First-principles data

PET-OMat-S (machine-learned potential) run on Fe6Ni3Si2Ge (Imm2) finished: isotropic aggregate V_S = 2.496 km/s, Debye temperature from elastic constants = 372.3 K
BEEF-vdW run on Rb2CdF2Cl2 (I4/mmm) finished: average volume per atom = 25.9 Å^3/atom
PET-OMat-S (machine-learned potential) run on tetragonal InPd₆Ti (P4/mmm, No. 123) finished: lowest optical phonon frequency at Γ (imaginary shown as negative) = 89.68 cm⁻¹
GGA-PBEsol run on Ba3NiO4 (R-3c), +1.2% uniaxial strain along [11-20] finished: average volume per atom = 17.9 Å^3/atom
LDA run on Ba2GaVO6 (Fm-3m) finished: calculated bandgap energy = 1.56 eV
AFQMC run on trigonal AlB₂N₃ (P3m1, No. 156) finished: cohesion energy = 6.098 eV/atom
r2SCANh run on tetragonal BeNaSb (P4/nmm, No. 129), in the unit cell of NaBeAs finished: calculated lowest direct band-gap energy E_dir = 1.391 eV
vdW-DF2 run on monoclinic SnCs₂Cl₄Br₂ (C2/m, No. 12) finished: Debye temperature from elastic constants = 132.4 K
GGA-PBEsol run on cubic Al₂CuRu (Fm3̄m, No. 225) finished: elastic stiffness coefficient c44 = 111.7 GPa, ħω_p (directional average) = 6.469 eV, direction-averaged ρλ = 8.809 10⁻¹⁶ Ω m², VRH Poisson's ratio = 0.354
r²SCAN run on LaZnGe2Si (I4mm) finished: ρλ figure of merit for c-axis transport = 67.33 10⁻¹⁶ Ω m²
PBEsol+D3(BJ) run on tetragonal Ca₂NaSbO (P4/mmm, No. 123) (remark: doubtful: it includes the strain energy of another functional's geometry) finished: E_f = -1.75 eV/atom
LDA run on tetragonal Rb₅BrI₄ (I4/mmm, No. 139) finished: calculated bandgap energy = 3.44 eV
optB86b-vdW run on monoclinic InAl₅Ga₂N₈ (Pm, No. 6) finished: harmonic mean of the directional hole effective masses = 0.715 m₀
GGA-PBEsol run on Au2HfCl2Br4 (C2/m) (remark: without LO-TO splitting) finished: highest optical phonon frequency at Γ = 315 cm⁻¹
GGA-PBEsol run on cubic AuFe₄Zr (F4̄3m, No. 216), under biaxial strain of -0.5% in the (001) plane finished: electronic density of states near the Fermi level (within about 0.2 eV) = 1.040 states/eV per atom, spin polarisation near the Fermi level = -47.09 %, largest local magnetic moment (spin contribution) = 1.975 μ_B, strain-induced change in total energy = 0.670 meV atom⁻¹, mean in-plane stress (negative in compression) = -1.517 GPa
PET-OMat-S (machine-learned potential) run on YGe2TaO8 (I-4m2) finished: lowest optical phonon frequency at Γ (imaginary shown as negative) = 99.08 cm⁻¹, Tr(κ_L)/3 at room temperature = 8.274 W m⁻¹ K⁻¹, 300 K lattice thermal conductivity (LTC) transverse to the c axis = 7.414 W m⁻¹ K⁻¹, c-axis lattice thermal conductivity at room temperature = 9.993 W m⁻¹ K⁻¹, isotopically pure lattice thermal conductivity κ_pure at room temperature, averaged over x, y and z = 8.312 W m⁻¹ K⁻¹
SevenNet-0 (machine-learned potential) run on orthorhombic W₃MoV₄ (Fmmm, No. 69) finished: average volume per atom = 14.9 Å^3/atom
SevenNet-0 (machine-learned potential) run on Fe4Ir (I4/m), +3% uniaxial strain along [110] (remark: without LO-TO splitting) finished: highest optical phonon frequency at Γ = 304 cm⁻¹
r2SCAN+D3(BJ) run on 2H-tungsten diselenide, +4.5% shear deformation between [112̄0] and [0001] finished: lowest optical phonon frequency at Γ (imaginary shown as negative) = 18.24 cm⁻¹
GGA-PBEsol run on tetragonal CaBaSi₄ (I4̄m2, No. 119) (remark: without LO-TO splitting) finished: highest optical phonon frequency at Γ = 467 cm⁻¹
GGA-PBEsol run on Ca2PF (Pmmn), +1% biaxial strain in the (001) plane finished: calculated lowest direct band-gap energy E_dir = 1.058 eV
GGA-PBEsol run on rhombohedral AlLuLa₂O₆ (R3̄, No. 148) finished: Hill-averaged shear modulus G_H = 35.90 GPa, modulus of elasticity (Hill average) = 100.4 GPa, elastic stiffness coefficient c11 = 278.4 GPa, elastic stiffness coefficient c12 = 133.9 GPa, elastic stiffness coefficient c13 = 99.51 GPa
HSE03 run on CsCl-type RhIn (Pm-3m), -3% biaxial strain in the (001) plane, other dimensions held finished: electronic density of states near the Fermi level (within about 0.2 eV) = 0.326 states/eV per atom, average band velocity magnitude at E_F = 6.489 10⁵ m/s, strain-induced change in total energy = 32.35 meV atom⁻¹, mean in-plane stress (negative in compression) = -11.62 GPa
GGA-PBEsol run on tetragonal BaKSeI (P4/mmm, No. 123) finished: ε(0) = 11.0
HSE run on tetragonal GaInAg₂Se₄ (I4̄, No. 82) (remark: without LO-TO splitting) finished: highest optical phonon frequency at Γ = 237 cm⁻¹
HSE03 run on hexagonal ZnLiHf (P6̄m2, No. 187) finished: calculated bandgap energy = 0.00 eV
rSCAN run on vacancy-ordered double perovskite cesium tellurium bromide finished: calculated lowest direct band-gap energy E_dir = 2.465 eV
r²SCAN run on TaWNb4 (Cmmm) finished: lowest optical phonon frequency at Γ (imaginary shown as negative) = 126.8 cm⁻¹
HSE run on rhombohedral AlLaCO (R3̄m, No. 166) finished: E_f = -1.52 eV/atom
vdW-DF2 run on rhombohedral Zn₅CdSe₆ (R3m, No. 160) finished: calculated bandgap energy = 0.25 eV [experiment: Zn5CdSe6 (alloy, F-43m): band gap 2.43 eV (295 K, free-exciton photoluminescence)]
LDA run on monoclinic NbTaCd₄N₆ (C2, No. 5) finished: E_f = -0.38 eV/atom
GGA-PBEsol run on tetragonal CaRbCsCl₄ (I4mm, No. 107), (001) biaxial strain, ε_∥ = +2.4%, ε_⊥ = 0 finished: strain-induced change in total energy = 5.567 meV atom⁻¹, mean in-plane stress (negative in compression) = 1.034 GPa